Calculated properties

- HfSSe (C2/m), at 1.5 GPa: rev-vdW-DF2 (remark: without LO-TO splitting) top optical phonon 309 cm⁻¹
- magnesium tin nitride (P3m1): DFT (LDA) (remark: doubtful; without LO-TO splitting) top optical phonon 675 cm⁻¹
- cubic double perovskite BYNO, -4.5% uniaxial strain along [111], other dimensions held: MACE-MPA-0 (machine-learned potential) (remark: without LO-TO splitting) top optical phonon 822 cm⁻¹ [lab value: unstrained Ba2YNbO6 (Fm-3m): highest zone-centre phonon = 806 cm⁻¹ (powder, Raman)]
- Ga2TeSe, sheet, +2% uniaxial strain along a shortest lattice vector: DFT (PBEsol) (remark: without LO-TO splitting) top optical phonon 294 cm⁻¹
- Pb3Se2Te (P-3m1), +0.75% biaxial strain in the (0001) plane: DFT (PBEsol) (remark: without LO-TO splitting) top optical phonon 140 cm⁻¹
- wurtzite cadmium sulfide: DFT (r2SCAN) (remark: without LO-TO splitting) top optical phonon 295 cm⁻¹ [lab value: CdS (F-43m): highest zone-centre phonon = 246 cm⁻¹ (film, 4.1 nm, 100 K, in situ resonant Raman)]
- tantalum phosphide (P$\bar{6}$m2), +1.2% biaxial strain in the (0001) plane: DFT (LDA) (remark: without LO-TO splitting) top optical phonon 369 cm⁻¹ [lab value: unstrained TaP (I41md): highest zone-centre phonon = 411 cm⁻¹ (single crystal, Raman at room temperature)]
- SiBr3 (C2/m), +1.12% shear strain between [100] and [010]: r2SCAN+D3(BJ) (remark: without LO-TO splitting) top optical phonon 554 cm⁻¹
- TiSiC2 (P3m1), -0.5% uniaxial strain along [0001]: DFT (PBEsol) (remark: without LO-TO splitting) top optical phonon 721 cm⁻¹
- ZnO (P42/mnm), +1% biaxial strain in the (001) plane, other dimensions held: DFT (PBE) (remark: without LO-TO splitting) top optical phonon 538 cm⁻¹ [lab value: ZnO (P63mc): highest zone-centre phonon = 552 cm⁻¹ (the silent B1 mode, at 10 K, by inelastic neutron scattering, on a single crystal)]
- Cs$_{2}$BiPb$_{3}$ (R$\bar{3}$m): revPBE (remark: without LO-TO splitting) top optical phonon 70 cm⁻¹
- TiSi$_{2}$O$_{6}$ (C222): DFT (PBEsol) (remark: without LO-TO splitting) top optical phonon 1149 cm⁻¹
- Sb$_{2}$Se$_{2}$Te, isolated sheet: rev-vdW-DF2 (remark: without LO-TO splitting) top optical phonon 191 cm⁻¹
- Cu$_{7}$Co (Pmmm): EAM (force field) (remark: without LO-TO splitting) top optical phonon 285 cm⁻¹
- Al$_{2}$NP (P3m1): PET-OMat-S (machine-learned potential) (remark: without LO-TO splitting) top optical phonon 625 cm⁻¹
- rutile tin dioxide (P4$_{2}$/mnm), +2% biaxial strain in the (110) plane: AM05 (remark: without LO-TO splitting) top optical phonon 713 cm⁻¹ [lab value: unstrained SnO2 (rutile, P42/mnm): highest zone-centre phonon = 782 cm⁻¹ (single crystal, B2g, Raman active)]
- RbSr$_{2}$AsI$_{2}$ (P$\bar{6}$m2): DFT (PBE) (remark: without LO-TO splitting) top optical phonon 169 cm⁻¹
- Mg$_{2}$ZrSnO$_{6}$ (Fm$\bar{3}$m): MACE-MPA-0 (machine-learned potential) (remark: without LO-TO splitting) top optical phonon 872 cm⁻¹
- TiSnS$_{4}$ (P$\bar{3}$m1), -1.6% biaxial strain in the (0001) plane: PBE+D3(BJ) (remark: without LO-TO splitting) top optical phonon 384 cm⁻¹
- Li$_{2}$PdO$_{2}$ (Immm): PET-OMat-S (machine-learned potential) (remark: without LO-TO splitting) top optical phonon 592 cm⁻¹
- Pb2HfTiO6 (P4/mmm): MACE-MPA-0 (machine-learned potential) (remark: without LO-TO splitting) top optical phonon 753 cm⁻¹
- γ-TiAl (P4/mmm), -1.2% biaxial strain in the (100) plane: MACE-MPA-0 (machine-learned potential) (remark: without LO-TO splitting) top optical phonon 290 cm⁻¹
- ordered Ge$_{0.75}$Sn$_{0.25}$ (P6$_{3}$mc): GFN1-xTB (tight binding) (remark: without LO-TO splitting) top optical phonon 239 cm⁻¹
- AlBNSb (R3m): PET-OMAD-S (machine-learned potential) (remark: without LO-TO splitting) top optical phonon 838 cm⁻¹